Calculated properties

AlNiCu<sub>2</sub> (Fm-3m, no. 225) by EAM (force field) => atomic volume 13.0 Å³/atom
TaWS4 (P-6m2) by r2SCAN (remark: doubtful: it includes the strain energy of another functional's geometry) => E<sub>f</sub> -1.04 eV per atom
SnCO4 (C2) by PBE => E<sub>f</sub> -1.26 eV per atom
cubic BaZrO3 (Pm-3m), at 1.5 GPa by PBEsol => atomic volume 14.5 Å³/atom [measured: BaZrO3 (Pm-3m) at ambient pressure: volume 14.73 Å³/atom (diffraction)]